Computed values

Calculations on a sheet of AlBN2 with DFT (PBE) yield a length of lattice vector a of 2.815 Å, a mean NN distance of 1.539 Å, a thickness t measured between outermost atomic centres of 0.000 Å, a mean B–neighbor distance (3 nearest neighbors) of 1.513 Å and a mean Al–neighbor distance (3 nearest neighbors) of 1.764 Å.
With PBE+D3(BJ), we obtain for NbWS₄ (space group Pmmn) a length of lattice vector a of 3.231 Å, a cell parameter along the b axis of 11.95 Å and a c lattice constant of 5.607 Å.
Calculations on nitrogen-site phosphorus in wurtzite BN (1-in-24 replacement) with DFT (PBEsol) yield a length of lattice vector a of 2.573 Å, a c lattice constant of 4.259 Å, an average bond length at the dopant site (4 nearest neighbors) of 1.788 Å and a relative variation of the volume per atom of 3.735 %.
Calculations on orthorhombic tridymite (SiO₂) (space group C222₁) with DFT (PBEsol) yield a length of lattice vector a of 5.001 Å, a cell parameter along the b axis of 8.876 Å, a c lattice constant of 8.316 Å, a mass density of 2.162 g/cc, a mean NN distance of 1.615 Å and a minimum nearest-neighbour distance of 1.610 Å. Measurements on SiO2 (C2221) find a = 5.034, b = 8.755, c = 8.212 Å (diffraction, on the paper's own axes) and a density of 2.26 g/cm³ (α-tridymite).
With DFT (PBEsol), we obtain for FePt₂Co (space group P4/mmm) a length of lattice vector a of 3.776 Å and a c lattice constant of 3.702 Å.
Calculations on diamond (C) with DFT (PBEsol) yield a length of lattice vector a of 3.553 Å. Measurements on it find a = 3.568 Å (diamond, 293 K).
With DFT (PBEsol), we obtain for a 2D form of CuO a length of lattice vector a of 3.813 Å and a thickness t measured between outermost atomic centres of 0.514 Å.
With DFT (PBE), we obtain for a 2D form of B₂CSe a length of lattice vector a of 2.966 Å, a mean NN distance of 1.746 Å, a thickness t measured between outermost atomic centres of 2.814 Å and a mean Se–neighbor distance (3 nearest neighbors) of 2.007 Å.
Calculations on silicon-site phosphorus (site 9 of 9) in SnSi₃ (space group P1) (1-in-18 replacement) with DFT (PBEsol) yield a length of lattice vector a of 3.963 Å, a cell parameter along the b axis of 7.023 Å, a c lattice constant of 10.67 Å, an average bond length at the dopant site (4 nearest neighbors) of 2.488 Å and a relative variation of the volume per atom of -1.118 %.
Calculations on rock-salt CaSe (space group Fm3̄m) with DFT (PBE) yield a length of lattice vector a of 5.964 Å. In the lab, it shows a = 5.91 Å (rocksalt).
With DFT (PBEsol), we obtain for VMoN₂ (space group P3̄m1) a length of lattice vector a of 2.782 Å and a c lattice constant of 5.443 Å.
Calculations on Te substituting for As (next to 3 Al and 1 Ga) in CuPt-ordered GaAlAs2 (space group R3m) (1 in 14) with DFT-LDA yield a length of lattice vector a of 4.010 Å, a c lattice constant of 19.68 Å, an average bond length at the dopant site (4 nearest neighbors) of 2.679 Å and a relative variation of the volume per atom of 2.369 %.
With DFT (PBEsol), we obtain for carbon-site phosphorus in HfC (space group I4/mmm) (6.25% P-doped, under +1% (001) epitaxial strain) a length of lattice vector a of 3.289 Å, a c lattice constant of 4.649 Å, an average bond length at the dopant site (6 nearest neighbors) of 2.441 Å and a relative variation of the volume per atom of 1.207 %.
Calculations on δ′-NbN (space group P6₃/mmc) with DFT (PBE) yield a length of lattice vector a of 2.983 Å and a c lattice constant of 5.565 Å. Experiment gives it a = 2.968, c = 5.548 Å (hexagonal).
With DFT (PBE), we obtain for Ge substituting for Al (site 1 of 2) in Al4C3 (space group C2/m) (under +1.2% of biaxial strain in the (11-20) plane, 1 in 16) a length of lattice vector a of 5.879 Å, a cell parameter along the b axis of 3.342 Å, a c lattice constant of 8.698 Å, an average bond length at the dopant site (4 nearest neighbors) of 2.031 Å and a relative variation of the volume per atom of -0.024 %.
With DFT (PBEsol), we obtain for CoNiSi₄ (space group R3̄m) a length of lattice vector a of 3.769 Å, a c lattice constant of 18.50 Å, a mass density of 5.034 g/cc, a mean NN distance of 2.290 Å and a minimum nearest-neighbour distance of 2.275 Å.
With PBE+D3(BJ), we obtain for sulfur-site phosphorus (site 3 of 5) in Ta₂Mo₂S₅Te₃ (space group Cm) (1-in-10 replacement) a length of lattice vector a of 26.10 Å, a cell parameter along the b axis of 3.304 Å, a c lattice constant of 5.791 Å, an average bond length at the dopant site (3 nearest neighbors) of 2.451 Å and a relative variation of the volume per atom of -0.964 %.
Calculations on wurtzite CdS (space group P63mc) with DFT (PBE) yield a length of lattice vector a of 4.203 Å, a c lattice constant of 6.840 Å, a mass density of 4.584 g/cc, a mean NN distance of 2.569 Å and a minimum nearest-neighbour distance of 2.569 Å. Measurements on it find a = 4.137, c = 6.716 Å (hexagonal) and a density of 4.82 g/cm³ (greenockite, hexagonal).
With DFT (PBE), we obtain for iron-site nickel (4-fold site) in Fe₃O₄ (space group I4₁/amd) (1-in-12 replacement) (remark: not the ground state; doubtful) a length of lattice vector a of 5.986 Å, a c lattice constant of 8.453 Å, an average bond length at the dopant site (4 nearest neighbors) of 1.909 Å and a relative variation of the volume per atom of -1.956 %.
Calculations on WHfO₄ (space group Pmmm) with DFT (PBEsol) yield a length of lattice vector a of 3.029 Å, a cell parameter along the b axis of 6.837 Å, a c lattice constant of 6.858 Å, a mass density of 9.971 g/cc, a mean NN distance of 2.023 Å and a minimum nearest-neighbour distance of 1.989 Å.
Calculations on LiAlGe (space group F-43m) with DFT (r2SCAN) yield a length of lattice vector a of 5.961 Å. When it is measured, a = 5.977 Å (MgAgAs type).
With PBE+D3(BJ), we obtain for WSSe (space group R3m) a length of lattice vector a of 3.218 Å, a c lattice constant of 18.60 Å, a mass density of 8.806 g/cc, a mean NN distance of 2.452 Å and an average spacing between neighboring layers of 6.199 Å.
Calculations on Mg₂Hg (space group Pnma) with DFT (PBEsol) yield a length of lattice vector a of 6.116 Å, a cell parameter along the b axis of 4.615 Å, a c lattice constant of 8.802 Å, a mass density of 6.662 g/cc, a mean NN distance of 2.878 Å and a minimum nearest-neighbour distance of 2.860 Å. As measured, it has a = 6.219, b = 4.617, c = 8.799 Å (diffraction, on the paper's own axes).
With DFT (PBEsol), we obtain for phosphorus-site sulfur in In₃GaP₄ (space group P4̄3m) (1-in-16 replacement) a length of lattice vector a of 5.785 Å, an average bond length at the dopant site (4 nearest neighbors) of 2.584 Å and a relative variation of the volume per atom of 0.943 %.